{"formula": "(010)-oriented Ba2CaPd3O6 surface", "sg": "Fmmm, orthorhombic", "xc": "r2SCAN meta-GGA", "ionization energy [eV]": 2.0}
{"formula": "Sr2GdRuO6", "sg": "P21/c, monoclinic", "xc": "r2SCAN meta-GGA", "volume [Å³/atom]": 14}
{"formula": "Ba4VN4", "sg": "P-1", "xc": "r2SCAN meta-GGA", "elongation of the equilibrium shape": 1.573, "flatness of the equilibrium shape": 1.16, "share of the equilibrium shape on its main form of face [%]": 28, "mean surface energy of the equilibrium shape [J/m²]": 0.45, "formation energy of a 5 nm particle [eV per atom]": -0.949, "sphericity of the equilibrium shape": 0.88}
{"formula": "potassium strontium vanadate", "sg": "P212121, orthorhombic", "xc": "G₀W₀@r2SCAN (with r2SCAN's spin-orbit coupling added)", "calculated least direct gap by G0W0 with spin-orbit coupling [eV]": 6.61, "calculated excess of the least direct gap over the band gap by G0W0 with spin-orbit coupling [eV]": 0.01}
{"formula": "Cd5ZnO6", "sg": "C2/m, monoclinic", "xc": "HSE06 hybrid DFT", "calculated band gap [eV]": 1.0, "experiment": "Cd5ZnO6 (alloy, Fm-3m): optical gap 2.88 eV (film, optical absorption)"}
{"formula": "HfTa5C6", "sg": "C2/m", "case": "dilute Pt solute", "xc": "r2SCAN meta-GGA", "heat of solution of Pt [eV]": 3.40, "heat of solution of Pt at saturation [eV]": 4.28, "change of volume by one atom of Pt [Å³]": 15.4}
{"formula": "FeGaGe", "sg": "I4mm", "xc": "r2SCAN meta-GGA", "mean energy of a set of vacancies [eV]": 0.64}
{"formula": "UTaC2", "sg": "R-3m", "xc": "r2SCAN meta-GGA", "formation energy [eV/atom]": -0.6}
{"formula": "Mg2SnGeN4", "sg": "Pc", "xc": "r2SCAN meta-GGA", "mean electron effective mass [m_e]": 0.24}
{"formula": "ordered Mg0.5Cd0.25Zn0.25Se", "sg": "I-42m, tetragonal", "case": "neutral missing Cd atom, Cd-rich", "xc": "r2SCAN+rVV10", "formation energy [eV]": 4.2}
{"formula": "La3NI3", "sg": "I4132, cubic", "xc": "r2SCAN+rVV10", "shear modulus [GPa]": 25, "Young's modulus [GPa]": 64}
{"formula": "AgCuZnSiTe4", "sg": "I-4, tetragonal", "xc": "r2SCAN+rVV10", "formation energy [eV/atom]": -0.2}
{"formula": "Ba4Nb2O9", "sg": "P63/m, hexagonal", "case": "He at an interstitial site", "xc": "r2SCAN meta-GGA", "binding energy of one added He atom [eV]": -0.31, "volume that one added He atom takes up [Å³]": 3.0, "change of the cell's net moment with one He atom added [μB]": 0.00}
{"formula": "PdTl2As", "sg": "R3m, rhombohedral", "xc": "r2SCAN+rVV10", "net magnetic moment [μB/atom]": 0.0}
{"formula": "(121)-oriented Cr4Al surface", "sg": "I4/m, tetragonal", "xc": "the study of adsorption in BEEF-vdW (on RPBE's structures)", "spread of the adsorption energy of H over BEEF-vdW's ensemble [eV]": 0.14, "spread of the adsorption energy of N over BEEF-vdW's ensemble [eV]": 0.39, "spread of the adsorption energy of H less that of N over BEEF-vdW's ensemble [eV]": 0.27}
{"formula": "(110)-oriented La3AlO6 surface", "sg": "Cmc21, orthorhombic", "xc": "r2SCAN meta-GGA", "ionization energy [eV]": 4.8}
{"formula": "TiTa2C2", "sg": "C2/c, monoclinic", "case": "O at an interstitial site", "xc": "r2SCAN meta-GGA", "binding energy of one added O atom [eV]": 4.17, "volume that one added O atom takes up [Å³]": 0.4, "change of the cell's net moment with one O atom added [μB]": 0.00}
{"formula": "Ag2TiTe3", "sg": "C2/m, monoclinic", "xc": "r2SCAN+rVV10", "volume [Å³/atom]": 26}
{"formula": "InSbO3", "sg": "R-3, rhombohedral", "xc": "HSE06 hybrid DFT", "calculated band gap [eV]": 1.5}
{"formula": "AlV2O4", "sg": "Fd-3m", "case": "(110) surface", "xc": "r2SCAN meta-GGA", "surface energy [J/m2]": 1.9}
{"formula": "La2Sn5", "sg": "Cmmm, orthorhombic", "xc": "r2SCAN+rVV10", "elongation of the equilibrium shape": 1, "flatness of the equilibrium shape": 1.017, "share of the equilibrium shape on its main form of face [%]": 43, "mean surface energy of the equilibrium shape [J/m²]": 0.84, "formation energy of a 5 nm particle [eV per atom]": -0.502, "sphericity of the equilibrium shape": 0.94}
{"formula": "Sr2Hf3O8", "sg": "C2/m", "xc": "B3LYP", "net magnetic moment [μB/atom]": 0.0}
{"formula": "KCuZrS3", "sg": "Cmcm, orthorhombic", "xc": "HSE06 hybrid DFT", "calculated least direct gap [eV]": 1.52, "calculated band gap with spin-orbit coupling [eV]": 1.48, "experiment": "band gap 1.4 eV (powder, diffuse reflectance)"}
{"formula": "Bi4As2S3", "sg": "P-3m1, trigonal", "xc": "r2SCAN+rVV10", "density [g/cm³]": 7.37, "energy above competing phases [meV/atom]": 39, "cohesive energy [eV/atom]": 3.07, "states at Fermi level [per eV per atom]": 0.07}
{"formula": "SiN2", "sg": "Pa-3, cubic", "case": "substitutional As impurity at the Si site", "xc": "the study of a defect (r2SCAN, against HSE06's band edges)", "defect's formation energy in mid-gap, under the growth that favours it [eV]": 2.66}
{"formula": "(210)-oriented CaZn11 surface", "sg": "I41/amd, tetragonal", "xc": "RPBE", "remark": "relaxed again to a volume 9% larger than its try's", "adsorption energy of O by RPBE [eV]": -0.38, "adsorption energy of CO by RPBE [eV]": -0.33, "adsorption energy of O less that of CO by RPBE [eV]": -0.05}
{"formula": "(11-20)-oriented Sc2MnFe3 surface", "sg": "R-3m, rhombohedral", "xc": "r2SCAN meta-GGA", "surface energy [J/m2]": 2.0}
{"formula": "(001)-oriented Nb3SnH surface", "sg": "Ama2, orthorhombic", "xc": "r2SCAN meta-GGA", "surface energy [J/m2]": 2.1}
{"formula": "Co3AgN", "sg": "Pm-3m", "case": "(310) surface", "xc": "r2SCAN meta-GGA", "work function [eV]": 4.5}
{"formula": "Sc3BO6", "sg": "Cmc21", "xc": "the study of doping limits (r2SCAN, against HSE06's band edges)", "n-type doping limit below the conduction-band bottom [eV]": 0.87}
{"formula": "LaFeRhSi2", "sg": "P4/nmm, tetragonal", "case": "no spin", "xc": "r2SCAN meta-GGA", "density [g/cm³]": 6.92, "cohesive energy [eV/atom]": 5.46, "states at Fermi level [per eV per atom]": 0.522}
{"formula": "FeNi8", "sg": "C2/m, monoclinic", "case": "elements: metals", "xc": "r2SCAN meta-GGA", "energy of the cheapest swap of two unlike atoms [eV]": 0.08}